Calculated properties

BaIr2Ga5 (space group Immm) was studied in PET-OMAD-S (machine-learned potential), where its bulk modulus equals 55 GPa.
Within vdW-DF-cx, PtZn3 (space group I4/mmm) is found to have an elastic constant C13 of 115.0 GPa, an elastic constant C33 of 226.7 GPa, an elastic constant C44 of 85.47 GPa and a Poisson's ratio (Hill average) of 0.340.
V3IrN (space group Pm-3m) was studied in hybrid DFT (HSE06), where its volume equals 12 Å³/atom.
Ta3V3In2 (space group I4mm) was studied in DFT (PBEsol), where its density of states within about 0.2 eV of the Fermi level equals 0.676 states/eV per atom, its shear modulus (Hill average) equals 79.49 GPa, its Young's modulus (Hill average) equals 204.0 GPa, its elastic constant C11 equals 284.1 GPa, its elastic constant C12 equals 94.85 GPa and its elastic constant C13 equals 111.2 GPa.
Zn7Al (space group Fm-3m) was studied in HISS, where its calculated band gap equals 0.0 eV.
ZrTi7S8 (space group P-6m2) was studied in MVS, where its calculated band gap equals 0.0 eV.
Within DFT-LDA, rubidium dibromoiodide (space group R-3m) (uniaxial [0001] strain of +2.4%, laterally clamped) is found to have a calculated smallest direct gap of 2.017 eV.
As measured, unstrained AgF2 (Pbca) has a volume of 13.80 Å³/atom (diffraction). Within rVV10, AgF2 (space group Cmce) (+0.5% biaxial strain in the (010) plane) is found to have a volume of 15 Å³/atom.